rhombohedral La2PtTe (R-3m) by PET-OMat-S (machine-learned potential) → minimum optical phonon frequency ω_min at the Γ point (imaginary modes negative) 68.43 1/cm
monoclinic InGaAs2 (Cm), ε_biax = +1.5% in the (001) plane by DFT-r2SCAN (remark: without LO-TO splitting) → top zone-centre optical mode 247 1/cm
rhombohedral Cd2Hg3Se5 (R3m) by MS-B86bl → formation energy per atom -0.3 eV per atom
Cs4TeHI (I4mm) by DFT-HSE06 → formation energy per atom -1.0 eV per atom
Al2Ge (P63/mmc) by rev-vdW-DF2 (remark: without LO-TO splitting) → top zone-centre optical mode 393 1/cm
tetragonal Sr2AuSb (P4/mmm) by PET-OMat-S (machine-learned potential) → bulk modulus B 36 GPa
tetragonal PbO (lead(II) oxide) (I4/m), under +2.4% shear between [100] and [001] by DFT-HSE06 → calculated smallest direct gap 2.385 eV [observed: unstrained PbO (P4/nmm): smallest direct gap 2.84 eV (300 K, optical absorption)]
tetragonal MgHg2Zn2Se5 (I-4m2) by DFT-r2SCAN → V/N 26 Å3/atom
orthorhombic Sc2OS2 (Cmc2_1) by optPBE-vdW → V/N 17 Å3/atom
tetragonal Zn2CdAl2 (I4/mmm), with the lattice vectors of Zn2InAl2 by DFT-HSE06 → calculated E_gap 0.0 eV
alpha-strontium metasilicate, ε_biax = +2.4% in the (001) plane by DFT-PBEsol → elastic strain energy 5.306 meV/atom, mean biaxial stress (tension positive) 2.337 GPa
cubic CdPtSn (F-43m) by PET-MAD-S 1.6 (machine-learned potential) → Voigt–Reuss–Hill shear modulus 19.53 GPa, E_Hill 54.94 GPa, C11 125.8 GPa, C12 84.03 GPa, C44 18.67 GPa, VRH Poisson's ratio 0.406
tetragonal NbTiGe (I4/mmm) by DFT-HSE06 → minimum optical phonon frequency ω_min at the Γ point (imaginary modes negative) 107.5 1/cm
trigonal RbPbTlBr6 (P312) by DFT-r2SCAN → V/N 40 Å3/atom
monoclinic Cs2NaInBr4 (P2/m) by SevenNet-l3i5 (machine-learned potential) (remark: without LO-TO splitting) → top zone-centre optical mode 98 1/cm
cubic ceria, ε_biax = +2% in the (001) plane by DFT-PBEsol → elastic strain energy 11.97 meV/atom, mean biaxial stress (tension positive) 7.563 GPa
rhombohedral Sr2Rh3Zn (R-3m) by DFT-PBEsol → V/N 19 Å3/atom
monoclinic YHOSe (P2_1/m), ε_biax = -4.5% in the (001) plane by DFT-r2SCAN → minimum optical phonon frequency ω_min at the Γ point (imaginary modes negative) 92.82 1/cm
tetragonal YPtAu2 (I4/mmm) by DFT-HSE06 → calculated E_gap 0.0 eV
trigonal In3Al3P2Sb4 (P3m1), external pressure of 6 GPa by GAM → minimum optical phonon frequency ω_min at the Γ point (imaginary modes negative) 26.66 1/cm
tetragonal Zn2SiO4 (zinc silicate) (I-42m) by DFT-PBEsol → minimum optical phonon frequency ω_min at the Γ point (imaginary modes negative) 138.2 1/cm, mean clamped-ion dielectric constant 3.258, direction-averaged n(0) 1.805, birefringence Δn (ne − no) -0.007 [observed: Zn2SiO4 (willemite, R-3): refractive index 1.691 (at 589 nm); Zn2SiO4 (β): size of the birefringence 0.009 (at 589 nm)]
cubic Mg2AuAg (Fm-3m), I4/mmm before relaxation by DFT-PBEsol → DOS within ~0.2 eV of EF 0.274 states/eV per atom, Fermi-surface average of vF 12.54 10⁵ m/s, directionally averaged bare plasma frequency 8.222 eV, ρ × λ (directional average) 9.546 10⁻¹⁶ Ω m², relative energy vs. the Fm-3m polymorph -2.21 meV/atom
monoclinic RuAl7 (P2/m) by SCAN → DOS within ~0.2 eV of EF 0.360 states/eV per atom
orthorhombic Ti2TaNbC4 (Pmm2) by DFT-PBEsol → Debye temperature ΘD from the average sound velocity 774.9 K
Rh2O3(II)-type gallium oxide, under uniaxial strain of +2% in the [001] direction by DFT-r2SCAN → elastic strain energy 3.317 meV/atom, σ_uniaxial (tensile > 0) 5.540 GPa
α-molybdenum ditelluride, under uniaxial strain of -1% in the [0001] direction by r2SCAN+rVV10 (remark: without LO-TO splitting) → top zone-centre optical mode 294 1/cm [observed: unstrained MoTe2 (P63/mmc): highest zone-centre phonon 290 cm⁻¹ (micro-Raman)]
tetragonal NbRuAl2 (P4/mmm) by revTPSS → V/N 15 Å3/atom
rhombohedral Pt2Co3 (R-3m) by EAM (force field) → bulk modulus B 209 GPa
orthorhombic FrNiH (Cmcm) by PET-MAD-S 1.6 (machine-learned potential) (remark: without LO-TO splitting) → top zone-centre optical mode 1453 1/cm
hexagonal Ti3Hf (P6_3/mmc) by DFT-PBEsol → formation energy per atom 0.0 eV per atom
tetragonal B4CO4 (I-4) by SevenNet-l3i5+D3(BJ) (machine-learned potential) → formation energy per atom -1.8 eV per atom
hexagonal HfZrGeN (P-6m2) by DFT-r2SCAN → V/N 16 Å3/atom